{"formula": "fcc Ca", "sg": "Fm-3m", "xc": "BLYP", "shear modulus (isotropic average) [GPa]": 6.08, "Young's modulus (isotropic average) [GPa]": 16.1, "Poisson's ratio (polycrystalline average)": 0.325, "single-crystal elastic constant C11 [GPa]": 19.9, "single-crystal elastic constant C12 [GPa]": 13.1, "single-crystal elastic constant C13 [GPa]": 13.1, "measured": "shear modulus = 7.85 GPa (fcc (A1)), Young's modulus = 21 GPa (fcc), Poisson's ratio = 0.31 (fcc, polycrystal), C11 = 22.8 GPa (single crystal), C12 = 18 GPa"}
{"formula": "hcp Gd", "xc": "r2SCAN+rVV10", "shear modulus (isotropic average) [GPa]": 26.1, "Young's modulus (isotropic average) [GPa]": 63.9, "Poisson's ratio (polycrystalline average)": 0.225, "single-crystal elastic constant C11 [GPa]": 77.8, "single-crystal elastic constant C12 [GPa]": 27.0, "single-crystal elastic constant C13 [GPa]": 15.0, "measured": "shear modulus = 21.8 GPa (α, hcp, 300 K), Young's modulus = 56.2 GPa (low reliability), Poisson's ratio = 0.259 (hcp, 300 K), C11 = 67.83 GPa (quoted from Palmer), C12 = 25.59 GPa (single crystal, 300 K), C13 = 21.32 GPa (hexagonal, single crystal, 298 K)"}
{"formula": "PbHfO3", "sg": "Pbam", "xc": "vdW-DF3-opt2", "shear modulus (isotropic average) [GPa]": 77.2, "Young's modulus (isotropic average) [GPa]": 195, "Poisson's ratio (polycrystalline average)": 0.263, "single-crystal elastic constant C11 [GPa]": 214, "single-crystal elastic constant C12 [GPa]": 95.5, "single-crystal elastic constant C13 [GPa]": 62.4}
{"formula": "cubic BaZrO3", "sg": "Pm-3m", "xc": "RPBE", "shear modulus (isotropic average) [GPa]": 86.8, "Young's modulus (isotropic average) [GPa]": 215, "Poisson's ratio (polycrystalline average)": 0.241, "single-crystal elastic constant C11 [GPa]": 266, "single-crystal elastic constant C12 [GPa]": 74.8, "single-crystal elastic constant C13 [GPa]": 74.8, "measured": "shear modulus = 97.2 GPa (polycrystal, 96% dense, 298 K), Young's modulus = 240.5 GPa (polycrystal, 96% dense, 298 K), Poisson's ratio = 0.237 (polycrystal, 96% dense, 298 K)"}